{"compound": "Be4 S2 Se3 Zn1", "space_group": "#44", "method": "TASK", "remark": "doubtful", "hole conductivity effective mass (directional harmonic mean) [m₀]": 0.537}
{"compound": "H6 La1 Rh1", "space_group": "#166", "method": "HSE06", "cell volume per atom [Å^3/atom]": 9.2}
{"compound": "S1 Se1 Zr1", "space_group": "#11", "system": "ε_biax = -0.75% in the (100) plane", "method": "HSE06+D3", "a-axis lattice constant [Å]": 6.220, "unit cell dimension b [Å]": 3.693, "lattice parameter c [Å]": 6.383, "ρ [g/cm³]": 4.582, "mean NN distance [Å]": 2.585, "smallest first-neighbour distance of selenium [Å]": 2.671}
{"compound": "La3Ga2", "space_group": "I4/mmm", "system": "-3% biaxial strain in the (001) plane", "method": "WC", "cell volume per atom [Å^3/atom]": 27.4}
{"compound": "Cs2NaLi3F6", "space_group": "C2", "method": "r2SCAN+D3(BJ)-ATM", "theoretical E_gap [eV]": 7.86}
{"compound": "As1 Ba1 O6 Pd1", "space_group": "#149", "method": "SevenNet-0 (machine-learned potential)", "cell volume per atom [Å^3/atom]": 15.1}
{"compound": "Al1 Ga2 In1 P4", "space_group": "#38", "method": "r²SCAN", "cell volume per atom [Å^3/atom]": 21.6}
{"compound": "TaIrGe", "space_group": "F-43m", "method": "RS-DDH", "theoretical smallest direct gap [eV]": 2.016}
{"compound": "In2 Mg1 S1 Se1 Te2", "space_group": "#1", "method": "r²SCAN", "low-frequency dielectric constant": 9.6}
{"compound": "Mn1 O6 Sn2 Zn1", "space_group": "#146", "method": "HSE06", "theoretical E_gap [eV]": 2.01}
{"compound": "Ag1 Al2 Li1 Se4", "space_group": "#82", "method": "PBEsol", "G_Hill [GPa]": 17.87, "Hill-averaged Young's modulus [GPa]": 47.78, "second-order elastic constant C11 [GPa]": 65.73, "second-order elastic constant C12 [GPa]": 38.84, "second-order elastic constant C13 [GPa]": 42.22}
{"compound": "Cu6S2Se", "space_group": "I4/mmm", "method": "r²SCAN", "formation energy from the elements [eV/atom]": -0.10}
{"compound": "S2 Se3 Sn3 Ti1", "space_group": "#156", "method": "rVV10", "second-order elastic constant C33 [GPa]": 33.02, "second-order elastic constant C44 [GPa]": 6.98, "Poisson's ratio (Hill)": 0.327}
{"compound": "Ti1 Zn2 Zr1", "space_group": "#225", "system": "fixed HfZrZn2 cell", "method": "HSE06", "electronic DOS in a window of about ±0.2 eV centered on the Fermi energy [states/eV per atom]": 0.297}
{"compound": "Cs2RbTlCl4", "space_group": "I4/mmm", "system": "-2% uniaxial strain along [001]", "method": "r²SCAN", "remark": "without LO-TO splitting", "highest optical phonon frequency at Γ [1/cm]": 156}
{"compound": "Ba1 Mo2 O4", "space_group": "#63", "method": "r²SCAN", "electronic DOS in a window of about ±0.4 eV centered on the Fermi energy [states/eV per atom]": 0.297, "Γ-point frequency of the computational cell's topmost phonon branch [1/cm]": 546.0}
{"compound": "Br1 Cs2 I1 O8", "space_group": "#119", "system": "ε_biax = +1% in the (001) plane", "method": "r2SCAN+D3(BJ)-ATM", "cell volume per atom [Å^3/atom]": 21.1}
{"compound": "Ca1 Ga2 N4 Si1", "space_group": "#121", "system": "under 12 GPa pressure", "method": "HSE06", "theoretical smallest direct gap [eV]": 3.647}
{"compound": "Ag2 Mg1 Pb1 Se4", "space_group": "#121", "method": "MACE-MPA-0 (machine-learned potential)", "G_Hill [GPa]": 8.07, "Hill-averaged Young's modulus [GPa]": 22.74, "second-order elastic constant C11 [GPa]": 47.21, "second-order elastic constant C12 [GPa]": 38.85, "second-order elastic constant C13 [GPa]": 38.50, "second-order elastic constant C33 [GPa]": 49.82}
{"compound": "rhombohedral BTO", "method": "ωB97X", "theoretical E_gap [eV]": 8.81, "expt.": "BaTiO3 (P4mm): band gap = 3.3 eV (n-type)"}
{"compound": "quaternary Heusler VFeCoSi", "method": "BLYP", "total magnetic moment per atom [μB per atom]": 0.48, "expt.": "VFeCoSi (alloy, Fm-3m): saturation moment per atom = 0.525 μB (film, 10 K, saturation magnetisation)"}
{"compound": "Al3 Co1 Ta2", "space_group": "#166", "system": "ε_[11-20] = +1%, uniaxial", "method": "r²SCAN", "a-axis lattice constant [Å]": 5.065, "lattice parameter c [Å]": 11.76, "ρ [g/cm³]": 9.508, "mean NN distance [Å]": 2.589, "smallest first-neighbour distance of cobalt [Å]": 2.444, "distance from cobalt to the furthest atom in its first coordination sphere [Å]": 2.450}
{"compound": "Mg2 O4 Pt1", "space_group": "#65", "method": "SG4", "hole conductivity effective mass (directional harmonic mean) [m₀]": 1.614}
{"compound": "ZnLuNO", "space_group": "Pmma", "method": "PBEsol", "electron effective mass [m₀]": 0.24}
{"compound": "Cu4 Nb1 Zn1", "space_group": "#216", "method": "PET-OMat-S (machine-learned potential)", "remark": "without LO-TO splitting", "highest optical phonon frequency at Γ [1/cm]": 359}
{"compound": "YScAu2Ga2", "space_group": "C2/m", "method": "r²SCAN", "electronic DOS in a window of about ±0.4 eV centered on the Fermi energy [states/eV per atom]": 0.402}
{"compound": "N2 Nb1 V1", "space_group": "#174", "method": "PET-MAD-S 1.6 (machine-learned potential)", "remark": "without LO-TO splitting", "highest optical phonon frequency at Γ [1/cm]": 700}
{"compound": "Cs1 I1 O6 Pb1", "space_group": "#149", "method": "PBEsol", "cell volume per atom [Å^3/atom]": 19.3}
{"compound": "Ag1 Cu1 Zn2", "space_group": "#225", "method": "AM05", "remark": "without LO-TO splitting", "highest optical phonon frequency at Γ [1/cm]": 185}
{"compound": "two-layer pseudowollastonite (CaSiO3)", "space_group": "C2/c", "system": "+1.2% uniaxial strain along [001]", "method": "r²SCAN", "cell volume per atom [Å^3/atom]": 13.2, "expt.": "unstrained CaSiO3 (C2/c): volume = 13.27 Å³/atom (diffraction)"}
{"compound": "Lu2C3N6", "space_group": "R-3c", "system": "+0.8% uniaxial strain along [1-100]", "method": "r²SCAN", "remark": "without LO-TO splitting", "highest optical phonon frequency at Γ [1/cm]": 2274, "expt.": "unstrained Lu2C3N6 (R-3c): highest zone-centre phonon = 2080 cm⁻¹ (infrared)"}
{"compound": "F1 I1 Sr1", "space_group": "#129", "system": "fixed BaFI cell", "method": "r2SCAN0", "theoretical smallest direct gap [eV]": 6.180}